{"formula": "Ba2CuS3", "sg": "P-6, No. 174", "xc": "PBE", "density of states N(E) averaged over approximately EF ± 0.2 eV [states/eV per atom]": 0.664, "spin polarization near EF [%]": -39.57, "maximum site-projected spin moment [Bohr magnetons]": 0.328}
{"formula": "L12 Fe3Ni", "sg": "Pm-3m", "case": "at 3 GPa", "xc": "AM05", "remark": "doubtful", "cell volume per atom [Å^3/atom]": 10.3}
{"formula": "51R-SiC", "case": "+1.5% uniaxial strain along [0001]", "xc": "PBEsol", "cell volume per atom [Å^3/atom]": 10.5, "measured": "unstrained SiC (51-layer polytype, R3m): volume 10.34 Å³/atom (diffraction)"}
{"formula": "In3B5N8", "sg": "Pmm2, No. 25", "xc": "rev-vdW-DF2", "electron effective mass m* [mₑ]": 0.25}
{"formula": "BiTeBr", "sg": "Pnma", "xc": "r2SCAN+D3(BJ)", "electron effective mass m* [mₑ]": 0.27, "measured": "BiTeBr (P3m1): electron mass 0.16 m_e (in the basal plane, Shubnikov-de Haas oscillations)"}
{"formula": "α-Ga4GeO8", "xc": "PBE", "a [Å]": 12.43, "b-axis lattice constant [Å]": 3.050, "lattice parameter c [Å]": 9.533, "ρ [g/cm^3]": 5.392, "mean nearest-neighbour (NN) spacing [Å]": 1.877, "lattice angle β of the conventional cell [°]": 125.2, "measured": "a = 12.169, b = 3.005, c = 9.414 Å (diffraction, on the paper's own axes)"}
{"formula": "Mg3ZnSi4N8", "sg": "P1, No. 1", "xc": "optB88-vdW", "formation energy per atom [eV atom⁻¹]": -1.26}
{"formula": "GeSiO4", "sg": "C222_1, No. 20", "case": "-1% biaxial strain in the (010) plane", "xc": "LDA", "strain energy [meV per atom]": 0.409, "avg. in-plane stress (+ = tension) [GPa]": -0.491}